Zn3Sb2 (space group Pn-3m) (4 GPa) was studied in PBE, where its density of states within about 0.2 eV of the Fermi level equals 0.201 states/eV per atom.
Within r2SCAN, CuCd (space group Pm-3m) ((001) biaxial strain, ε_∥ = +1.5%, ε_⊥ = 0) is found to have a density of states within about 0.2 eV of the Fermi level of 0.254 states/eV per atom, a mean Fermi velocity of 14.47 10⁵ m/s, an energy relative to the unstrained cell of 4.895 meV/atom and a mean in-plane stress, positive in tension of 3.083 GPa.
Within PBE+D3(BJ), CuSe (space group P63/mmc) (started as NiAs type) is found to have a density of states within about 0.2 eV of the Fermi level of 0.599 states/eV per atom, a mean Fermi velocity of 5.667 10⁵ m/s and an energy relative to the P63/mmc structure of -4.19 meV/atom.
In the lab, unstrained MnAu2 (tetragonal, I4/mmm) shows an ordered moment of 3.04 μB (for Mn, 290 K). Within revPBE, MnAu2 (space group I4/mmm) (+3% biaxial strain in the (001) plane, other dimensions held) is found to have a density of states within about 0.2 eV of the Fermi level of 0.348 states/eV per atom, a mean Fermi velocity of 7.727 10⁵ m/s, a spin polarisation near the Fermi level of -9.75 % and a largest spin moment on one atom of 3.978 μB.
ThP2 (space group P4/nmm) was studied in PBEsol, where its density of states within about 0.2 eV of the Fermi level equals 0.433 states/eV per atom.
Within rVV10, TiOCl (space group Pmmn) (-1.5% (001) biaxial strain) is found to have a density of states within about 0.2 eV of the Fermi level of 0.565 states/eV per atom and a mean in-plane stress, positive in tension of -2.639 GPa.
SrCu2Sb2 (space group P4/nmm) (-1% (001) biaxial strain) was studied in rev-vdW-DF2, where its density of states within about 0.2 eV of the Fermi level equals 0.306 states/eV per atom, its energy relative to the unstrained cell equals 0.616 meV/atom and its mean in-plane stress, positive in tension equals -0.820 GPa.
SnSi3CGe3 (space group Pmm2) (-1.2% (001) biaxial strain) was studied in LDA, where its density of states within about 0.2 eV of the Fermi level equals 0.131 states/eV per atom.
Within SCAN, NbTa3Si4 (space group Pmmm) is found to have a density of states within about 0.2 eV of the Fermi level of 0.381 states/eV per atom.
Cr3MnSe4 (space group P2/m) (+1.2% axial strain in the [100] direction) was studied in PBEsol, where its density of states within about 0.2 eV of the Fermi level equals 0.723 states/eV per atom, its spin polarisation near the Fermi level equals -15.64 %, its largest spin moment on one atom equals 3.466 μB, its energy relative to the unstrained cell equals 0.646 meV/atom and its uniaxial stress, positive in tension equals 1.202 GPa.
Experimentally, Ru (P63/mmc) has a product of resistivity and mean free path of 5.06 10⁻¹⁶ Ω m² (film, by Fuchs' model, Fuchs-Sondheimer fit of resistivity against thickness). hcp Ru was studied in PBEsol, where its density of states within about 0.2 eV of the Fermi level equals 0.791 states/eV per atom, its mean Fermi velocity equals 6.625 10⁵ m/s, its Drude plasma energy (mean over directions) equals 8.878 eV, its Drude plasma energy (in the basal plane) equals 8.561 eV, its Drude plasma energy (along c) equals 9.482 eV and its resistivity times mean free path, ρλ (mean over directions) equals 4.612 10⁻¹⁶ Ω m².
AuZn (space group P63/mmc) was studied in PBE, where its density of states within about 0.2 eV of the Fermi level equals 0.252 states/eV per atom.
Within PBE, AlCu (space group Pm-3m) (6 GPa) is found to have a density of states within about 0.2 eV of the Fermi level of 0.317 states/eV per atom.
Within PBEsol, Pt3PdZn4 (space group Pmm2) (+2.25% (001) biaxial strain) is found to have a density of states within about 0.2 eV of the Fermi level of 0.228 states/eV per atom, an energy relative to the unstrained cell of 6.662 meV/atom and a mean in-plane stress, positive in tension of 3.110 GPa.
InGa3As2Sb2 (space group Pm) (-2% biaxial strain in the (001) plane) was studied in PBE (remark: doubtful), where its density of states within about 0.2 eV of the Fermi level equals 0.078 states/eV per atom.
AlVC2 (space group P3m1) (+2% (0001) biaxial strain) was studied in revTPSS, where its density of states within about 0.2 eV of the Fermi level equals 0.281 states/eV per atom.